Crystal; Space group; Case; observed; Method; Result
2H-CuAlO2; -; +1.6% biaxial strain in the (10-10) plane, other dimensions held; -; HSE06 hybrid DFT; lowest optical phonon at the zone centre (negative if imaginary) 79.12 cm⁻¹
tetragonal Si3CGe2; I-4m2; -2.4% uniaxial strain along [110]; -; PET-OMAD-S (machine-learned potential); lowest optical phonon at the zone centre (negative if imaginary) 90.32 cm⁻¹
2H-SnS2; P-3m1; at 4.5 GPa; SnS2 (P-3m1): thermal conductivity 3.45 W/(m K) (nanostructure, 16 nm, in the basal plane, 295 K, microfabricated thermoelectric measurement platform); r²SCAN+D3(BJ); "lowest optical phonon at the zone centre (negative if imaginary) 223.3 cm⁻¹; mean lattice thermal conductivity at 300 K 14.00 W/(m K); lattice thermal conductivity across the c axis at 300 K 18.12 W/(m K); mean lattice thermal conductivity at 300 K with a single isotope of each element 14.53 W/(m K)"
cubic Ba2ScAsO6; Fm-3m; -; -; DFT (PBEsol); "lowest optical phonon at the zone centre (negative if imaginary) 133.3 cm⁻¹; mean electronic relative permittivity 4.847; long-wavelength refractive index (mean over directions) 2.202; birefringence (extraordinary less ordinary index) 0.000"
tetragonal TlF; P4/nmm; at 1 GPa; -; r²SCAN+rVV10; lowest optical phonon at the zone centre (negative if imaginary) 41.10 cm⁻¹
monoclinic Au3Sn6BiSb2; C2/m; -1.5% uniaxial strain along [001]; -; PET-OMat-S (machine-learned potential); lowest optical phonon at the zone centre (negative if imaginary) 40.40 cm⁻¹
montroydite (HgO); -; +3.38% shear strain between [100] and [001]; -; rVV10; lowest optical phonon at the zone centre (negative if imaginary) 36.20 cm⁻¹
Ga2AlBP4; P3m1; -1.5% biaxial strain in the (10-10) plane; -; DFT (PBEsol); lowest optical phonon at the zone centre (negative if imaginary) 62.40 cm⁻¹
epsilon-InSe; P-6m2; +1.6% uniaxial strain along [0001]; -; DFT-LDA; lowest optical phonon at the zone centre (negative if imaginary) 15.05 cm⁻¹
trigonal KBiF6; P312; -; -; PET-MAD-S 1.6 (machine-learned potential); lowest optical phonon at the zone centre (negative if imaginary) 28.67 cm⁻¹
cubic LaSc3S4; Pm-3m; -0.75% biaxial strain in the (001) plane; -; HSE06 hybrid DFT; lowest optical phonon at the zone centre (negative if imaginary) 93.74 cm⁻¹
ThCr2Si2-type SrRh2As2; -; +3.6% uniaxial strain along [001]; -; rev-vdW-DF2; lowest optical phonon at the zone centre (negative if imaginary) 90.91 cm⁻¹
B1 PbS; -; +4.5% shear strain between [110] and [001]; -; rev-vdW-DF2; lowest optical phonon at the zone centre (negative if imaginary) 22.23 cm⁻¹
trigonal SrMgPCl; P3m1; -; -; PET-OMAD-S+D3(BJ) (machine-learned potential); "lowest optical phonon at the zone centre (negative if imaginary) 129.0 cm⁻¹; mean lattice thermal conductivity at 300 K 6.160 W/(m K); lattice thermal conductivity across the c axis at 300 K 7.259 W/(m K); lattice thermal conductivity along the c axis at 300 K 3.960 W/(m K); mean lattice thermal conductivity at 300 K with a single isotope of each element 6.231 W/(m K)"
tetragonal RuO4; I-42m; at 1.5 GPa; -; HSE06+D3; lowest optical phonon at the zone centre (negative if imaginary) 104.9 cm⁻¹
orthorhombic Mg2GaSi; Amm2; -1.5% uniaxial strain along [100]; -; DFT (PBEsol); lowest optical phonon at the zone centre (negative if imaginary) 120.8 cm⁻¹
Ba2Cu3AgO4; C2/m; -1% uniaxial strain along [010]; -; r2SCAN meta-GGA; "lowest optical phonon at the zone centre (negative if imaginary) 24.26 cm⁻¹; mean electronic relative permittivity 5.505; long-wavelength refractive index (mean over directions) 2.346"
hexagonal Ca3Al4Zn2; P-62m; -; -; MACE-MPA-0 (machine-learned potential); lowest optical phonon at the zone centre (negative if imaginary) 102.2 cm⁻¹
tetragonal Fe6AlGaSi4; I4/mmm; -; -; r2SCAN meta-GGA; lowest optical phonon at the zone centre (negative if imaginary) 146.9 cm⁻¹
orthorhombic YGaAl2N4; Pmm2; +3.6% uniaxial strain along [010], other dimensions held; -; DFT (PBEsol); "lowest optical phonon at the zone centre (negative if imaginary) 128.2 cm⁻¹; mean electronic relative permittivity 6.071; long-wavelength refractive index (mean over directions) 2.464"
CaLa2Li3; P4/mmm; -; -; r2SCAN meta-GGA; lowest optical phonon at the zone centre (negative if imaginary) 48.27 cm⁻¹
orthorhombic Sn7C; Pmm2; +1.5% uniaxial strain along [001], other dimensions held; -; HSE06 hybrid DFT; lowest optical phonon at the zone centre (negative if imaginary) 38.75 cm⁻¹
hexagonal YP2; P6/mmm; -; -; DFT (PBEsol); lowest optical phonon at the zone centre (negative if imaginary) 133.3 cm⁻¹
stannite Cu2ZnSnS4; -; -; thermal conductivity 3 W/(m K) (300 K, measured total conductivity of a poor electrical conductor); DFT (PBEsol); "lowest optical phonon at the zone centre (negative if imaginary) 73.30 cm⁻¹; mean lattice thermal conductivity at 300 K 13.24 W/(m K); lattice thermal conductivity across the c axis at 300 K 13.73 W/(m K); lattice thermal conductivity along the c axis at 300 K 12.27 W/(m K); mean lattice thermal conductivity at 300 K with a single isotope of each element 13.54 W/(m K)"
Ta3AlC2; P63/mmc; at 16 GPa; -; PET-MAD-S 1.6 (machine-learned potential); lowest optical phonon at the zone centre (negative if imaginary) 56.08 cm⁻¹
Nb2Ru; P-3m1; -; -; r2SCAN meta-GGA; lowest optical phonon at the zone centre (negative if imaginary) 171.2 cm⁻¹
orthorhombic RaAlInTe4; I222; -; -; HSE06 hybrid DFT; lowest optical phonon at the zone centre (negative if imaginary) 24.78 cm⁻¹
B6PAs3Sb2; P3m1; -; -; DFT (PBEsol); lowest optical phonon at the zone centre (negative if imaginary) 65.41 cm⁻¹
Mg2Hg2SSe3; P3m1; -; -; MACE-MPA-0 (machine-learned potential); lowest optical phonon at the zone centre (negative if imaginary) 23.43 cm⁻¹
hexagonal Ba2Zn2SiGa; P-6m2; -; -; DFT (PBEsol); "lowest optical phonon at the zone centre (negative if imaginary) 57.66 cm⁻¹; resistivity from phonons at 300 K (in the basal plane) 42.28 μΩ cm; resistivity from phonons at 300 K (along c) 607.5 μΩ cm; electron-phonon coupling constant λ 0.469; electrons' mean free path at 300 K 3.949 nm"
3R-TaS2; R3m; -2% uniaxial strain along [0001]; -; rVV10; lowest optical phonon at the zone centre (negative if imaginary) 217.0 cm⁻¹
hexagonal TaCoGe; P6_3mc; -; -; DFT (PBEsol); lowest optical phonon at the zone centre (negative if imaginary) 116.5 cm⁻¹